Crystal  Space group  System  experimental value  Method  Remark  Result
RbCrF6  R-3  -  -  PBEsol  -  formation enthalpy -2.5 eV/atom
orthorhombic CsO (110) surface  Cmce  film 15.9 angstroms in thickness  -  r2SCAN+D4  -  EA 0.4 eV
orthorhombic Al$_{3}$PAs$_{2}$  Cmc2$_{1}$  -  -  PBEsol  -  incompressibility 77 GPa
monoclinic ordered Zr$_{0.5}$Ti$_{0.5}$Se$_{2}$  P2/m  -  volume 23.13 Å³/atom (diffraction)  rev-vdW-DF2  -  atomic volume 23 Å3/atom
Sr2MgRhO6  R-3  Eu substituting for Sr, 1 in 6  -  MACE-MPA-0 (machine-learned potential)  not the ground state  energy of substitution -1.1 eV
cubic Cs$_{2}$TlMnCl$_{6}$  Fm-3m  -  -  r²SCAN  -  DOS within ~0.2 eV of E$_{F}$ 0.204 states/eV per atom; spin polarization ratio near the Fermi energy 100 %; G$_{VRH}$ 9.08 GPa; E$_{VRH}$ 24.15 GPa; C$_{11}$ 37.39 GPa; C$_{12}$ 16.69 GPa
rhombohedral double perovskite La$_{2}$MnNiO$_{6}$  -  magnesium atom occupying a nickel lattice site, 1/4 substitution  La2MnNiO6 (P21/c): optical gap 1.42 eV (assuming direct allowed transitions, at an unstated temperature, from a Tauc plot of absorption, on a polycrystal)  DD-r2SCANH  -  computed largest gap near E$_{F}$ 2.466 eV; computed energy gap between occupied and unoccupied states 2.466 eV; total magnetic moment per cell 18 Bohr magnetons; highest spin moment of any atom 2.831 Bohr magnetons
orthorhombic YSc$_{7}$N$_{8}$  Pmmm  -  -  HSE06  -  computed largest gap near E$_{F}$ 0.902 eV; computed energy gap between occupied and unoccupied states 0.902 eV
orthorhombic Pb$_{2}$SnS$_{3}$ (010) surface  Pmmn  film 6.2 angstroms in thickness  -  HSE06+BSE  -  binding energy E$_{b}$ of the lowest-energy direct exciton 0.564 eV; lowest bright exciton energy 0.931 eV
Ge2Si3C3  Amm2  neutral Si vacancy (3-fold site), 32-atom cell  -  GFN1-xTB (tight binding)  -  DOS within ~0.4 eV of E$_{F}$ 0.093 states/eV per atom
rhombohedral MgIn$_{8}$Bi$_{6}$  R-3  neutral native indium interstitial, 30 atoms per supercell, pure elements as reference  -  r²SCAN  -  formation energy 0.3 eV
Mo6MnTe6  C2/m  -  -  HSE06  not the ground state  DOS within ~0.4 eV of E$_{F}$ 0.128 states/eV per atom; spin polarization ratio near the Fermi energy -20.15 %; highest spin moment of any atom 4.559 Bohr magnetons
Ra2GeO4  I4/mmm  -  -  r²SCAN  -  average electron effective mass 0.34 m_e
orthorhombic ZrRh$_{2}$  Pnma  -  -  MACE-MPA-0 (machine-learned potential)  -  atomic volume 16 Å3/atom
triclinic CsK$_{3}$H$_{4}$S$_{2}$Se$_{2}$  P1  -  -  MS-B86bl  -  average electron effective mass 0.44 m_e
monoclinic GeSi$_{4}$C$_{2}$  Cm  neutral vacant silicon site (site 1 of 8), 42 atoms per supercell, pure elements as reference  -  SevenNet-l3i5 (machine-learned potential)  doubtful: it relaxed to a cell whose proportions differ from the given one's by over 8%  formation energy 0.0 eV
Ta2MoZn  P4/mmm  neutral Ta-on-Zn antisite, 32-atom cell  -  HSE06  -  DOS within ~0.4 eV of E$_{F}$ 0.414 states/eV per atom
PtNi5Al6  Pmmm  neutral Ni vacancy (site 3 of 3), 24-atom cell, from the pure elements  -  r²SCAN  -  formation energy 1.0 eV
cubic NiCuAl$_{2}$  Fm-3m  gold atom occupying a copper lattice site, 1/8 substitution  -  HSE06  -  DOS within ~0.4 eV of E$_{F}$ 0.180 states/eV per atom
orthorhombic CoSn$_{4}$ (110) surface  Ccce  film 5.4 angstroms in thickness  -  LDA  -  WF 4.6 eV
monoclinic ordered Sn$_{0.25}$Ge$_{0.75}$O$_{2}$  C2/m  -  -  HSE06  -  computed largest gap near E$_{F}$ 3.395 eV; computed energy gap between occupied and unoccupied states 3.395 eV
Ta6WMo5  C2/m  V substituting for Mo (site 3 of 3), 1 in 10  -  PBEsol  -  DOS within ~0.4 eV of E$_{F}$ 0.817 states/eV per atom
orthorhombic CuBiO$_{3}$ (100) surface  Pnma  film 13.2 angstroms in thickness  -  vdW-DF-cx  -  DOS within ~0.2 eV of E$_{F}$ 0.335 states/eV per atom
tetragonal TaNi$_{3}$Al$_{2}$  P4/mmm  -  -  r²SCAN  -  computed VBM–CBM gap 0.0 eV
Cs2RhF6  P-3m1  -  -  OFR2  doubtful: it includes the strain energy of another functional's geometry  formation enthalpy -2.3 eV/atom
TaNb2VN4  P3m1  (11-20) surface, 7.2 Å film  -  r²SCAN  doubtful  DOS within ~0.2 eV of E$_{F}$ 0.220 states/eV per atom; spin polarization ratio near the Fermi energy 4.05 %; highest spin moment of any atom 1.173 Bohr magnetons
gamma-InSe  R3m  -  band gap 1.32 eV (rhombohedral, indirect)  r2SCAN+rVV10  -  computed VBM–CBM gap 0.8 eV
HfTeH2  R3m  (11-20) surface, 5.3 Å film  -  sX-LDA  -  computed lowest direct band-gap energy E$_{dir}$ 1.256 eV
rhombohedral Co$_{7}$Cu  R-3m  gallium atom occupying a cobalt lattice site (site 4 of 4), x_Ga = 3.57%  -  PBEsol  -  DOS within ~0.4 eV of E$_{F}$ 1.072 states/eV per atom; spin polarization ratio near the Fermi energy -58.32 %; total magnetic moment per cell 41.67 Bohr magnetons; highest spin moment of any atom 1.649 Bohr magnetons
monoclinic Ba$_{2}$Au$_{6}$AgZn  C2/m  -  -  MACE-MPA-0 (machine-learned potential)  doubtful; without LO-TO splitting  highest Γ-point phonon frequency 234 1/cm
monoclinic Ni$_{2}$Ge$_{3}$O$_{8}$ (100) surface  C2/m  film 14.1 angstroms in thickness  -  TASK  -  total magnetic moment per atom 0.3 μB/atom
monoclinic PtSeTe (010) surface  P2$_{1}$/m  film 7.8 angstroms in thickness  -  AM05  doubtful: it includes the strain energy of another functional's geometry  surface energy 0.9 J/m2